Calculated properties

DFT (PBEsol) gives Gd2NiZn3 [Pmm2] (+1.5% uniaxial strain along [010], other dimensions held) a net spin moment of 2.40 μ_B/atom.

HSE06 hybrid DFT gives MnRaTeO6 [P312, No. 149] a net spin moment of 0.33 μ_B/atom.

DFT (PBEsol) predicts that FeTe [P63/mmc] has a net spin moment of 0.72 μ_B/atom.

DFT-LDA predicts that ferrous chloride [R-3m, No. 166] has a net spin moment of 1.33 μ_B/atom. When FeCl2 (R-3m) is measured, the saturation moment per atom is 1.467 μB (single crystal, in a saturating field, 4.2 K, saturation magnetisation above the metamagnetic transition).